DFT results

Crystal, Space group, Case, Functional, Remark, Result, experimental value
GaBN2, P-6m2, at 4 GPa, LDA, -, average volume per atom 11.0 A^3/atom, -
GdCuF₆, "R3̄m, No. 166", on the lattice of LaCuF6, r²SCAN0, -, largest on-site spin moment 6.806 μB, -
CdAuF₅, "P1̄, No. 2", -1.5% biaxial strain in the (001) plane, PET-OMat-S+D3(BJ) (machine-learned potential), -, average volume per atom 16.3 A^3/atom, -
CN₆O, "Pnma, No. 62", -, r²SCAN+D3(BJ), doubtful, CBM effective mass 3.07 mₑ, -
NbCo₄Pt, "F4̄3m, No. 216", -, PET-OMat-S (machine-learned potential), -, lowest zone-center optical phonon frequency (negative if imaginary) 99.33 1/cm, -
Ac₂HfN₂Se₂, "I4/mmm, No. 139", on the lattice of Ac2HfN2S2, r2SCAN, -, median of the energy distribution of optical transitions 5.997 eV, -
Ta2Nb4As3Bi3, Cm, -, r2SCAN, -, average volume per atom 20.3 A^3/atom, -
C₁₈H₁₀Cl₂O₂S₂, "P1̄, No. 2", -, r²SCAN+D3(BJ)-ATM, -, calculated band gap 1.44 eV, "optical gap 2.08 eV (295 K, optical spectroscopy)"
SrPtPb, "P6₃/mmc, No. 194", -, WC, doubtful: it includes the strain energy of another functional's geometry, E_f -0.60 eV atom⁻¹, -
Ba₂Bi₂O₅, "Ima2, No. 46", -3% biaxial strain in the (001) plane, HSE06, -, strain component in the direction normal to (001) 2.334 %, -
Ba₄PbBr₁₀, "I4/m, No. 87", -, PBEsol, -, E_f -2.12 eV atom⁻¹, -
Fe₂Ir₂Co₂GaSi, "P4̄m2, No. 115", -, PBEsol, -, E_f -0.30 eV atom⁻¹, -
manganese aluminum (MnAl), "P4/mmm, No. 123", +3% uniaxial strain along [110], PBEsol, -, average Poisson strain -1.103 %, -
WMo2O6, C222, -, HSE06, doubtful: it includes the strain energy of another functional's geometry, E_f -1.34 eV atom⁻¹, -
C₂₃H₁₁F₅O₂S₂, "P1̄, No. 2", at 1 GPa, rVV10, -, a-axis lattice constant 7.956 Å; b 9.682 Å; c lattice constant 12.11 Å; ρ 1.860 g/cm3; ⟨dNN⟩ 1.262 Å; minimum first-shell distance around C 1.082 Å, "C23H11F5O2S2 (P-1): a = 8.326, b = 9.951, c = 12.787 Å (293 K, X-ray diffraction, on the paper's own axes)"
NbMo, "Pm3̄m, No. 221", -2% uniaxial strain along [110], PET-OMAD-S (machine-learned potential), -, lowest zone-center optical phonon frequency (negative if imaginary) 246.7 1/cm, -